Computed values

At the SCAN level, T′-Nd2CuO4 in I4/mmm shows a heat of formation of -2.87 eV/atom.
According to HSEsol, lanthanum sulfide (La$_3$S$_4$) in No. 220 has a polycrystalline shear modulus G of 31.6 GPa, an isotropic Young's modulus of 84.9 GPa, a polycrystalline Poisson's ratio ν of 0.344, a c$_{11}$ of 128 GPa, a c$_{12}$ of 72.0 GPa and a c$_{13}$ of 72.0 GPa.
According to SCAN, Cs$_2$ZnGe$_3$Te$_8$ in No. 19 has a heat of formation of -0.45 eV/atom.
According to RPBE, NaCl-type lanthanum monosulfide has a unit-cell parameter a of 5.929 angstrom. Experiment gives LaS (Fm-3m) a = 5.854 Å (cubic).
At the GGA-PBE level, CeIr2 in Fd-3m shows a net magnetic moment μ of 0.00 μB/atom.
According to MS2, 1T-vanadium(II) chloride (remark: in its own antiferromagnetic order) has a net magnetic moment μ of 0.00 μB/atom.
According to r²SCAN+D3, lithium metagermanate in No. 36 has a V/N of 10.4 Å³/atom. Experimentally, it has a volume of 10.66 Å³/atom (diffraction).
According to B3LYP, cobalt monoboride in No. 62 has a calculated direct gap E$_g$^dir of 0.47 eV.
According to AM05, Mn$_3$Al$_2$Si$_3$O$_{12}$ in No. 230 has a unit-cell parameter a of 11.627 angstrom. Experiment gives it a = 11.62 Å (291.9 K, X-ray powder diffraction at 18.7 °C).
At the revPBE level, arsenic triiodide in No. 148 (remark: it relaxed far from the starting structure) shows a heat of formation of -0.22 eV/atom. When it is measured, the formation enthalpy is -0.148 eV/atom (298 K).
According to AM05, ErAu2 in I4/mmm has a V/N of 19.6 Å³/atom. As measured, it has a volume of 19.94 Å³/atom (diffraction).
At the optB88-vdW level, K$_3$Nb$_2$AsSe$_{11}$ in No. 9 shows a unit-cell parameter a of 14.992 angstrom, a length of lattice vector b of 12.953 angstrom, a lattice constant c of 9.947 angstrom and a unit cell parameter beta of 100.31 deg.